Compound	Space group	Functional	Remark	Theoretical VBM–CBM gap [eV]	measured
V2O5	C2/m	DFT (r2SCAN)	-	2.39	V2O5 (phase not stated): optical gap 2.2 eV (undoped)
cubic SrTiO3	Pm-3m	an optimally tuned hybrid with spin-orbit coupling	-	3.62	band gap 3.2 eV (powder, photoelectrochemical photocurrent spectrum)
Cs2NiSb2	Pmma	DFT (r2SCAN)	-	0.52	-
CoNa2S2	P-4m2, #115	DFT (r2SCAN)	-	1.09	-
W2NaCs3O8	P-3m1, #164	hybrid DFT (HSE06)	-	6.49	-
TlCdF3	Pnma	hybrid DFT (HSE06)	-	3.75	-
CsRb2As	P63mc	r2SCAN+rVV10	-	0.16	-
SnPb2Sm	P4/mmm, #123	DFT-LDA	4f levels left out	0.00	-
HgIn2S4	Fd-3m	DD-r2SCANH with spin-orbit coupling	-	1.73	band gap 2.0 eV (spinel)
BaCeO3	Pm-3m	DD-r2SCANH with spin-orbit coupling	-	4.58	BaCeO3 (perovskite, Pnma): band gap 3.2 eV
CrMn2NaO6	C2/c, #15	PBE+U	-	1.48	-
Ag5PS4Cl2	Amm2, #38	hybrid DFT (HSE06)	-	2.58	band gap 2.71 eV (powder, UV-vis-NIR diffuse reflectance)
Mg3NF3	Pm-3m, #221	DFT (PBE)	-	3.59	-
ZnK2Cl2F2	I4/mmm, #139	DD-r2SCANH with spin-orbit coupling	-	8.47	-
GaCa2Li	Fm-3m, #225	hybrid DFT (HSE06)	-	0.00	-
NbNCl	Pmmn	r2SCAN+rVV10	-	0.00	-